Computed values

formula & symmetry & case & theory & result & observed \\
\hline
CaBeGe & P6$_{3}$/mmc, No. 194 & - & r2SCAN & atomic volume 19.4 A^3/atom & - \\
Eu$_{2}$Ta$_{5}$O$_{9}$ & P4/mmm, No. 123 & - & r2SCAN & atomic volume 12.8 A^3/atom & - \\
LiNi$_{4}$ZnGe$_{2}$ & P4/mmm, No. 123 & - & r2SCAN & modulus of elasticity in shear 46 GPa; modulus of elasticity in tension 126 GPa & - \\
Fe$_{4}$Pt & R$\bar{3}$m, No. 166 & - & r2SCAN & ρ 10.91 g/cc; cohesion energy 5.04 eV atom⁻¹; DOS at the Fermi level 0.487 per eV per atom & - \\
Hf2CrFeGe2 & P21/m & - & r2SCAN & total magnetic moment per atom 0.00 μB/atom & - \\
Li$_{3}$Bi & I4/m, No. 87 & - & PBE & total magnetic moment per atom 0.00 μB/atom & - \\
Ba$_{3}$Ac$_{2}$Sb$_{2}$Se$_{3}$ & R3m, No. 160 & compare: mixture & LDA against the same mixture & LDA energy relative to the mixture of competing phases 42 meV per atom & - \\
Am$_{2}$Mo$_{3}$Si$_{4}$ & P2$_{1}$/c, No. 14 & - & the free ion's multiplets & μ$_{eff}$ (free f ion, 300 K) 1.1 Bohr magnetons & - \\
BaAg2TiSe4 & P2/c & - & r2SCAN & total magnetic moment per atom 0.00 μB/atom & - \\
SrPbF$_{6}$ & R$\bar{3}$, No. 148 & - & r2SCAN & atomic volume 13.5 A^3/atom & SrPbF6 (P42/mmc): volume 15.20 Å³/atom (diffraction) \\
Co$_{2}$PdTa$_{4}$Se$_{12}$ & C2/m, No. 12 & - & r²SCAN+rVV10 & ρ 7.74 g/cc; decomposition energy (negative if stable) -29 meV per atom; cohesion energy 4.99 eV atom⁻¹; DOS at the Fermi level 0.05 per eV per atom & - \\
Li$_{2}$RaZrS$_{4}$ & I$\bar{4}$2m, No. 121 & - & r2SCAN & E$_{form}$ -1.81 eV atom⁻¹ & - \\
CaSc$_{2}$ON$_{2}$ & I4/mmm, No. 139 & - & HSE06 & calculated E$_{g}$^dir 1.64 eV & - \\
Rb$_{2}$La$_{2}$ZnS$_{5}$ & P3m1, No. 156 & - & HSE06 & calculated E$_{g}$^dir 3.19 eV & - \\
NaO$_{3}$ & Imm2, No. 44 & - & r²SCAN+rVV10 & ρ 2.32 g/cc; decomposition energy (negative if stable) 29 meV per atom; cohesion energy 3.08 eV atom⁻¹ & - \\
PdGeS & P2$_{1}$3, No. 198 & - & r²SCAN+rVV10 & incompressibility 125 GPa & - \\
BaMgZn$_{4}$P$_{4}$ & P$\bar{3}$m1, No. 164 & - & r2SCAN & modulus of elasticity in shear 40 GPa; modulus of elasticity in tension 102 GPa & - \\
BiAuSe$_{2}$ & R$\bar{3}$m, No. 166 & - & r²SCAN+rVV10 & calculated E$_{g}$^dir 1.53 eV & - \\
AgP$_{3}$Se$_{6}$ & R3, No. 146 & - & optB86b-vdW & total magnetic moment per atom 0.00 μB/atom & - \\
Er$_{3}$Ni$_{3}$AlSi$_{2}$ & Amm2, No. 38 & - & r2SCAN & E$_{form}$ -0.69 eV atom⁻¹ & - \\
CsUO3Cl & P21/m & - & r2SCAN & total magnetic moment per atom 0.00 μB/atom & - \\
LuYB$_{4}$ & P6/mmm, No. 191 & - & r2SCAN & ρ 7.32 g/cc; decomposition energy (negative if stable) 2 meV per atom; cohesion energy 6.23 eV atom⁻¹; DOS at the Fermi level 0.27 per eV per atom & - \\
LiSrLa$_{2}$AsS$_{3}$ & Pmn2$_{1}$, No. 31 & - & r2SCAN & atomic volume 26.8 A^3/atom & - \\
BeMn$_{2}$S$_{4}$ & Fd$\bar{3}$m, No. 227 & - & r2SCAN & E$_{form}$ -0.93 eV atom⁻¹ & - \\